ZnSe (R-3m) | RPA@r2SCAN | E_f -0.7 eV per atom; vs measured: ZnSe (F-43m): formation enthalpy -159.1 kJ/mol, or -0.8245 eV/atom (298 K)
Ta10Nb3 (P-1) | PET-MAD-S 1.6 (machine-learned potential) | Hill-averaged shear modulus GH 29.99 GPa | Young's modulus (Voigt–Reuss–Hill average) 83.45 GPa | polycrystalline Poisson's ratio ν (Hill average) 0.391 | longitudinal wave speed cL in a polycrystal 3.384 km s⁻¹ | transverse sound velocity vt of the polycrystalline aggregate 1.430 km s⁻¹ | θD from elastic constants 183.0 K
Sn9Si7 (P3m1) | LDA | electronic density of states near the Fermi level (within about 0.4 eV) 0.165 states/eV per atom
RuCo4Ag3 (Pmmm) | MACE-MPA-0 (machine-learned potential) | mean atomic volume 14 Å^3/atom
CdBi2O4 (C2/m) | MACE-MPA-0 (machine-learned potential) (remark: without LO-TO splitting) | highest phonon wavenumber at q = 0 (without LO–TO splitting) 498 1/cm
Co6CdHg2Si3 (Cmmm) | HSE06 (remark: doubtful: it includes the strain energy of another functional's geometry) | E_f 0.1 eV per atom
Sr2Cu2O5 (Pbam), +1.2% [100] uniaxial strain | PET-OMAD-S (machine-learned potential) | strain-induced change in total energy 0.658 meV/atom | axial stress under uniaxial loading (tensile positive) 1.442 GPa
Sr2MgH6 (P-3m1) | PBEsol | mean atomic volume 12 Å^3/atom
MnFe4Co4Ni (P4mm) | vdW-DF2 | electronic density of states near the Fermi level (within about 0.2 eV) 1.188 states/eV per atom | degree of spin polarisation around EF -8.60 % | maximum spin magnetic moment on a single atom 2.439 Bohr magnetons
Ti12Cu3Ni (I4/mmm), +1% [110] uniaxial strain | HSE06 | mean atomic volume 16 Å^3/atom
Sc5Ge3 (P63/mcm) | PBEsol (remark: doubtful: the average over energy may be far from the value at the Fermi level itself, and can even change the other way) | electronic density of states near the Fermi level (within about 0.4 eV) 0.669 states/eV per atom
VRe2 (Fd-3m), with the lattice vectors of VMn2 | PBEsol | ⟨dNN⟩ 2.428 Å | average Re-site bond length (6 nearest neighbors) 2.296 Å
CoPt2Pd5 (I4/mmm), spin polarization neglected | PBEsol | mean atomic volume 14 Å^3/atom
Sc4RhNi2Ga (R-3m) | r²SCAN | crystal density 5.817 g/cm3 | ⟨dNN⟩ 2.757 Å | lattice parameter a 4.553 Å | c-axis lattice parameter 22.41 Å | average Ni-site bond length (14 nearest neighbors) 2.978 Å
Ga8As7Sb (I-42m) | HSE06 | calculated E_gap 1.1 eV
Cs2AgAuCl6 (I4/mmm), +2.4% uniaxial strain along [001], other dimensions held | PBEsol (remark: without LO-TO splitting) | highest phonon wavenumber at q = 0 (without LO–TO splitting) 325 1/cm
Ge2Zn2STe3 (P4/mmm) | SevenNet-0 (machine-learned potential) | C44 19.79 GPa | polycrystalline Poisson's ratio ν (Hill average) 0.269 | longitudinal wave speed cL in a polycrystal 3.749 km s⁻¹ | transverse sound velocity vt of the polycrystalline aggregate 2.108 km s⁻¹ | θD from elastic constants 241.3 K
La3Pd2Ni2Zn4 (Immm) | PBE | E_f -0.5 eV per atom
Co3PtCu4 (P2/m), +0.8% biaxial strain in the (001) plane | r²SCAN | lattice parameter a 5.325 Å | b-axis length 2.642 Å | c-axis lattice parameter 6.829 Å | crystal density 10.82 g/cm3 | ⟨dNN⟩ 2.487 Å | shortest center-to-vertex distance in the Pt coordination polyhedron 2.577 Å
In4Al3As4Bi3 (R3m) | PET-OMAD-S (machine-learned potential) | Hill-averaged shear modulus GH 17.22 GPa | Young's modulus (Voigt–Reuss–Hill average) 46.05 GPa | C11 71.10 GPa | C12 33.91 GPa | C13 31.59 GPa | C33 88.19 GPa
Sr2CuH6 (P-3m1) | LDA | electronic density of states near the Fermi level (within about 0.2 eV) 0.192 states/eV per atom
rosiaite-type PbSb2O6 | r²SCAN | mean atomic volume 15 Å^3/atom; vs measured: volume 14.54 Å³/atom (diffraction)
NbWCoCu (Pmm2) | HSE06 | electronic density of states near the Fermi level (within about 0.2 eV) 0.481 states/eV per atom | ⟨vF⟩ 5.049 10⁵ m/s
NbRu5Ge4 (P4/mmm) | PBEsol | electronic density of states near the Fermi level (within about 0.2 eV) 0.427 states/eV per atom